DFT results

Crystal & Space group & Case & Functional & Remark & E$_{vac}$ − E$_{F}$ [eV] & experiment \\
\hline
ScPtSn & - & film with its surfaces parallel to the (110) planes, approximately 9 Å thick & DFT (r2SCAN) & - & 3.9 & - \\
(010) monoclinic AuAsTe surface & Cm, No. 8 & 8.0 Å thick & DFT (LDA) & - & 4.8 & - \\
LiLaGe2 & Pnma & (001) surface, 16.2 Å film & DFT (PBEsol) & - & 3.5 & - \\
(001) cubic CrAl$_{12}$ surface & Im-3, No. 204 & 11.2 Å thick & hybrid DFT (HSE06) & - & 4.1 & - \\
Ti3Co2Ga3 & P-62m & (10-10) surface, 17.1 Å film & r2SCAN+rVV10 & - & 4.2 & - \\
(001) tetragonal ZrCo$_{4}$Ge$_{6}$ surface & I-42m, No. 121 & 8.5 Å thick & r2SCAN+rVV10 & - & 5.1 & - \\
(100) orthorhombic TaSn$_{2}$ surface & Fddd, No. 70 & 8.4 Å thick & DFT (r2SCAN) & - & 4.2 & - \\
Zr3Ni4Si2 & P-62m & (10-10) surface, 16.3 Å film & hybrid DFT (HSE06) & - & 3.8 & - \\
(11-20) rhombohedral CrZrCN surface & R3m, No. 160 & 7.9 Å thick & DFT (r2SCAN) & not the ground state; doubtful & 3.1 & - \\
(100) tetragonal La$_{2}$SbTe$_{3}$ surface & P4/nmm, No. 129 & 11.1 Å thick & r2SCAN+SOC & - & 4.7 & - \\
Mn$_{2}$Hg$_{5}$ & - & film with its surfaces parallel to the (100) planes, thickness ≈ 10 Å, Au substituted for the outermost Hg & DFT (r2SCAN) & - & 4.5 & - \\
(001) monoclinic Pt$_{7}$Ag$_{5}$ surface & C2/m, No. 12 & 6.9 Å thick & DFT (PBEsol) & - & 5.5 & - \\
(110) tetragonal NbPt$_{2}$ surface & I4/mmm, No. 139 & 11.9 Å thick & HISS & - & 4.9 & - \\
(001) tetragonal HfTiN$_{2}$ surface & I4$_{1}$/amd, No. 141 & 4.4 Å thick & DFT (LDA) & - & 2.4 & - \\
La3Fe2N3P2 & I4/mmm & (100) surface, 5.6 Å film & DFT (r2SCAN) & doubtful: the cells may differ in a second way, such as a distortion that only some of them made, so their differences needn't come from the stated change & 2.7 & - \\
La3RuSn & P21/m & (010) surface, 7.2 Å film & HISS & - & 2.1 & - \\
(100) tetragonal TaIr$_{2}$Ga surface & I4/mmm, No. 139 & 6.0 Å thick & DFT (PBEsol) & - & 4.9 & - \\
(110) tetragonal HfTiMnRh surface & P4mm, No. 99 & 6.5 Å thick & DFT (PBEsol) & - & 4.3 & - \\
(100) tetragonal Cs$_{2}$TcBr$_{4}$I$_{2}$ surface & I4/mmm, No. 139 & 15.5 Å thick & r2SCAN+SOC & - & 5.5 & - \\
(110) tetragonal AgZn$_{4}$ surface & I4/m, No. 87 & 8.7 Å thick & r2SCAN+D3(BJ)-ATM & - & 4.2 & - \\
(100) monoclinic Ta$_{4}$W$_{4}$Mo$_{3}$ surface & C2/m, No. 12 & 14.3 Å thick & r2SCAN+rVV10 & - & 3.9 & - \\
(11-20) rhombohedral Sc$_{4}$IrCu$_{2}$In surface & R-3m, No. 166 & 7.0 Å thick & DFT (r2SCAN) & - & 3.8 & - \\
(11-20) C40 VSi$_{2}$ surface & - & 7.6 Å thick & rMS-RPBEl & - & 4.2 & VSi2 (P6422): work function = 4.63 eV (photoemission in ultrahigh vacuum) \\
(110) tetragonal Mg$_{3}$AuZn$_{2}$ surface & P4/mmm, No. 123 & 7.0 Å thick & hybrid DFT (HSE06) & doubtful: the cells may differ in a second way, such as a distortion that only some of them made, so their differences needn't come from the stated change & 4.1 & - \\